Computed values

Task: estimate the DFT (PBE) result for Cu3Au-type TaIr3.
Answer: mean atomic volume 15.1 Å³ per atom
In the lab, it shows a volume of 14.67 Å³/atom (diffraction).

Q: What does PET-MAD-S 1.6 (machine-learned potential) give for TiWO5 in Pmn21?
A: The lowest Γ-point phonon frequency excluding acoustic modes (imaginary reported as negative) is 26.58 1/cm.